Calculated properties

compound & symmetry & system & experiment & method & remark & result \\
\hline
LuScSi$_{2}$O$_{7}$ & C2 & P = 8 GPa & - & TPSS & - & calculated smallest valence-to-conduction band gap at the same k-point 5.207 eV \\
ScBiAl$_{2}$O$_{6}$ & R3 & +0.8% axial strain in the [0001] direction & - & GGA-PBE & - & lattice parameter a 5.267 Å; cell length c 13.47 Å; D$_{calc}$ 6.216 g/cc; nearest-neighbor distance averaged over all atoms 1.973 Å; smallest first-neighbour distance of aluminum 1.886 Å; maximum first-shell bond length around aluminum 2.010 Å \\
Ge$_{3}$Si$_{8}$C & Cm & -4.5% axial strain in the [100] direction & - & SCAN & - & calculated band gap E$_{g}$ 0.00 eV \\
ScInN$_{2}$ & R$\bar{3}$m & - & - & B3LYP & - & calculated smallest valence-to-conduction band gap at the same k-point 4.151 eV \\
BiPd & R$\bar{3}$m & - & BiPd (P63/mmc): volume 22.04 Å³/atom (diffraction) & GGA-PBE & - & average volume per atom 22.5 Å³ per atom \\
Ga$_{6}$PAs$_{5}$ & P3m1 & biaxial ε$_{∥}$ = -1.2%, (10$\bar{1}$0) plane & - & GGA-PBEsol & - & electron effective mass m* 0.14 m₀ \\
rock-salt GaAs & - & - & GaAs (F-43m): formation enthalpy -17 kcal/mol, or -0.369 eV/atom (298 K) & rSCAN & - & ΔH$_{f}$ -0.04 eV atom⁻¹ \\
BiTaSe$_{4}$ & Cmmm & - & - & GGA-PBE & - & density of electronic states g(E) within roughly 0.2 eV on either side of the Fermi level 0.210 states/eV per atom \\
2H-WS2 & P63/mmc & +3% biaxial strain in the (0001) plane & WS2 (single layer, P63/mmc): hole mass 0.4 m_e (monolayer, film, 110 K, ARPES) & DFT-LDA & - & harmonic average of the effective mass of holes over crystal directions 0.542 m₀; energy relative to the unstrained structure 28.32 meV per atom; mean in-plane stress (negative in compression) 8.516 GPa \\
Pb$_{2}$Bi & P6/mmm & - & - & r²SCAN & - & wavenumber of the lowest-lying optical phonon at the Brillouin zone centre (negative if imaginary) -41.25 cm-1 \\
ZrSe$_{2}$ & I4$_{1}$/amd & - & - & MACE-MPA-0 (machine-learned potential) & - & total energy with respect to the P21/c structure 25.57 meV per atom \\
H$_{2}$InFeO$_{4}$ & Pm & - & - & MACE-MPA-0 (machine-learned potential) & not the ground state & wavenumber of the lowest-lying optical phonon at the Brillouin zone centre (negative if imaginary) 119.3 cm-1 \\
SnGeSb$_{4}$Te$_{8}$ & - & nanosheet, uniaxially strained by +1% along a shortest lattice vector & - & rev-vdW-DF2 & - & electron effective mass m* 0.10 m₀ \\
Li$_{2}$S & P6$_{3}$/mmc & - & - & HSE06+D4 & - & calculated band gap E$_{g}$ 4.63 eV \\
ScRu$_{3}$C & Pm$\bar{3}$m & - & - & GGA-PBE & - & average volume per atom 13.5 Å³ per atom \\
Zn$_{3}$SSe$_{2}$ & P$\bar{3}$m1 & P = 3 GPa & - & r²SCAN & - & density of electronic states g(E) within roughly 0.2 eV on either side of the Fermi level 0.139 states/eV per atom \\
ZrTiSi$_{2}$ & P$\bar{6}$m2 & - & - & PET-OMAD-S (machine-learned potential) & without LO-TO splitting & top zone-centre optical mode 404 cm-1 \\
tetragonal SnO & - & Cmce symmetry prior to optimization & bulk modulus 35 GPa & PBE+D3(BJ) & - & bulk modulus K 41 GPa \\
CdTe & - & biaxial ε$_{∥}$ = -1.2%, (001) plane & unstrained CdTe (F-43m): band gap 1.45 eV (298 K) & WC & - & calculated band gap E$_{g}$ 0.63 eV \\
CuTa & Pm$\bar{3}$m & - & - & GGA-PBEsol & - & calculated band gap E$_{g}$ 0.00 eV \\
In$_{3}$P$_{2}$As & I$\bar{4}$m2 & - & - & HSE06@PBE & - & calculated smallest valence-to-conduction band gap at the same k-point 1.090 eV \\
Mg$_{4}$SiGe & R$\bar{3}$m & biaxial ε$_{∥}$ = +0.8%, (0001) plane & - & PBE0@PBE & - & calculated smallest valence-to-conduction band gap at the same k-point 1.939 eV \\
FeGe$_{2}$ & Fmmm & - & FeGe2 (I4/mcm): band gap 0 eV (metallic, no gap) & GGA-PBEsol & - & calculated band gap E$_{g}$ 0.00 eV \\
MnZnO3 & R32 & +3% biaxial strain in the (0001) plane, other dimensions held & - & GGA-PBEsol & - & calculated smallest valence-to-conduction band gap at the same k-point 1.259 eV \\
zinc-blende TaN & F-43m & - & TaN (P6/mmm): volume 11.28 Å³/atom (diffraction) & optB88-vdW & - & average volume per atom 13.5 Å³ per atom \\
ZnCdGaAl$_{3}$O$_{8}$ & R3m & biaxial ε$_{∥}$ = -1.5%, (0001) plane & - & r²SCAN & - & average volume per atom 10.0 Å³ per atom \\
BaMgS$_{2}$ & R$\bar{3}$m & - & - & PET-OMAD-S+D3(BJ) (machine-learned potential) & without LO-TO splitting & top zone-centre optical mode 275 cm-1 \\
NbMo & Pm-3m & - & - & GGA-PBEsol & - & ΔH$_{f}$ -0.13 eV atom⁻¹ \\
AuCdIn8 & C222 & - & - & DFT-LDA & - & density of electronic states g(E) within roughly 0.2 eV on either side of the Fermi level 0.446 states/eV per atom \\
RuCS & Pmn2$_{1}$ & biaxial ε$_{∥}$ = -3.6%, (100) plane & - & GGA-PBEsol & - & density of electronic states g(E) within roughly 0.2 eV on either side of the Fermi level 0.306 states/eV per atom \\
Hf$_{2}$NbTi$_{2}$C$_{5}$ & R3m & biaxial ε$_{∥}$ = -0.75%, (0001) plane & - & GGA-PBE & - & density of electronic states g(E) within roughly 0.2 eV on either side of the Fermi level 0.233 states/eV per atom; energy relative to the unstrained structure 2.301 meV per atom; mean in-plane stress (negative in compression) -4.262 GPa \\
Ge11C & P3m1 & +1.6% biaxial strain in the (0001) plane & - & PET-OMat-S (machine-learned potential) & - & energy relative to the unstrained structure 5.020 meV per atom; mean in-plane stress (negative in compression) 2.221 GPa \\